First-principles data

* cubic Mn₃Si(110) surface [Fm3̄m], 8.0 Å thin film: r2SCAN (remark: doubtful) work function 4.58 eV
* orthorhombic Ta₂O₅ [Pmmn]: HSE06@PBE calculated smallest direct gap 4.679 eV; vs experiment: Ta2O5 (Amm2): band gap 4.0 eV (powder, diffuse reflectance)
* rutile SnO₂, Oᵢ⁰ center, O-rich chemical potentials, 24 atoms per supercell, biaxial ε_∥ = +3% in (001): PBEsol (remark: doubtful: it includes the strain energy of another functional's geometry) formation energy 1.90 eV
* trigonal Si₃CGe₂ [P3m1], V_C⁰ center (4-fold site), 36-atom cell, μ_i = μ_i(pure element): SevenNet-l3i5 (machine-learned potential) formation energy -2.34 eV
* rhombohedral MgGeTi₂O₆ [R3]: LDA (remark: doubtful: the cell and its end members may not have kept one structure) energy of mixing from MgTiO3 and GeTiO3 in the R-3 structure 66.19 meV/atom
* orthorhombic ordered CaSn₀.₅Ge₀.₅ [Amm2]: r2SCAN volume 27.6 Å³/atom
* trigonal InGaAlP₃(112̄0) surface [P3m1], 4.0 Å thin film: PBEsol ionization energy 5.68 eV
* 2H-CdI₂ [P3̄m1]: HSEsol calculated band gap 3.18 eV; vs experiment: band gap 3.48 eV (an indirect gap, at 77 K, by optical absorption, on a single crystal)
* orthorhombic Sb₂SSeI₂ [Pmn2₁], Sᵢ⁰ center, 24-atom cell, μ_i = μ_i(pure element): PBE+D3(BJ) formation energy 1.10 eV
* trigonal Ge [P3̄m1], Si_Ge center, -2% (0001) epitaxial strain, dopant fraction 1/36: PBE lattice constant a 3.983 Å, lattice constant c 6.740 Å, mean distance from the doped site to its 4 nearest neighbours 2.426 Å, change in volume per atom -0.188 %
* WSe2, sheet: rev-vdW-DF2 ionization energy 5.33 eV
* t-BaSnF₄, 2D form, 2L: PBEsol+D3(BJ) ionization energy 5.61 eV
* orthorhombic RhCoNi₃ [Imm2]: PBEsol mean distance from Ni to its 12 nearest neighbours 2.507 Å
* zinc-blende AlP, Alᵢ⁰ center, supercell of 54 atoms: LDA (remark: doubtful: the moment doesn't fit the electron count, so bands are partly filled on this k-mesh) net spin moment of the cell 0.544 μB, largest spin moment on one atom 0.009 μB
* wurtzite BP [P63mc]: LDA volume 11.3 Å³/atom; vs experiment: BP (F-43m): volume 11.68 Å³/atom (diffraction)
* orthorhombic RbAlO₂(010) surface [Pna2₁], 11.9 Å thin film: PBEsol calculated smallest direct gap 2.614 eV
* trigonal ordered Zr₀.₅Hf₀.₅S₁.₅Se₀.₅ [P3m1], Bi_Se center, sublattice concentration 1/4: rev-vdW-DF2 (remark: doubtful: it includes the strain energy of another functional's geometry) substitution energy 2.31 eV
* Ti2PbBiO6 [R3], sheet, 2 layers: r2SCAN density of states within about 0.2 eV of the Fermi level 0.138 states/eV per atom
* rhombohedral MoSTe [R3m], 2D form, 1 ML: r²SCAN+D3(BJ) mean distance to the nearest neighbour 2.521 Å, height between the outermost atoms 3.358 Å, lattice constant a 3.351 Å
* orthorhombic ordered KMgSb₀.₅As₀.₅ [Imma]: LDA (VWN) (remark: doubtful: it includes the strain energy of another functional's geometry) energy of mixing from KMgAs and KMgSb in the P4/nmm structure 9.864 meV/atom
* rhombohedral ordered GaP₀.₅As₀.₅ [R3m], S_As center (site 2 of 2), sublattice concentration 1/8: PBEsol lattice constant a 3.932 Å, lattice constant c 38.39 Å, mean distance from the doped site to its 4 nearest neighbours 2.453 Å, change in volume per atom 0.348 %
* Hf2Ti3CN4 [R3m], neutral N-on-C antisite, 40-atom cell: r2SCAN density of states within about 0.4 eV of the Fermi level 0.353 states/eV per atom
* tetragonal RhO₂(001) surface [P4₂/mnm], 4.6 Å thin film: PBEsol mean distance to the nearest neighbour 1.885 Å, distance between the film's outermost nuclei 3.121 Å, shortest distance between two atoms 1.867 Å
* tetragonal ordered Cs₀.₅Li₀.₅Cl [P4/nmm]: HSE06+D3(BJ) calculated band gap 6.34 eV
* orthorhombic CoNi₃Si₈ [Pmmm], Niᵢ⁰ center, 24-atom cell, μ_i = μ_i(pure element): r2SCAN formation energy 0.92 eV
* trigonal GaBAs₂ [P3m1], Te_As center (next to 4 B), with 25% tellurium: WC (remark: doubtful) density of states within about 0.4 eV of the Fermi level 0.168 states/eV per atom
* tetragonal ordered Mg₀.₅Cd₀.₅O [P4̄m2], Cu_Mg center, sublattice concentration 1/8: PBEsol lattice constant a 3.424 Å, lattice constant c 4.731 Å, mean distance from the doped site to its 4 nearest neighbours 1.979 Å, change in volume per atom -0.466 %
* Ti4CN [I-4m2]: PBEsol lattice constant a 4.157 Å, lattice constant c 8.801 Å, density 4.748 g/cm³, mean distance to the nearest neighbour 2.056 Å, shortest distance between two atoms 2.045 Å
* monoclinic Ti₇NiSi₈ [Cm]: PBE lattice constant a 9.929 Å, lattice constant b 7.232 Å, lattice constant c 6.576 Å
* monoclinic Ir₄Pd [C2/m]: r2SCAN density of states within about 0.2 eV of the Fermi level 1.113 states/eV per atom
* tetragonal NiZnAl₄(100) surface [I422], 9.1 Å thin film: LDA density of states within about 0.2 eV of the Fermi level 0.417 states/eV per atom
* Mg2PCl [P-6m2], (11-20) surface, 11.2 Å film: PBE0@PBE calculated band gap 3.07 eV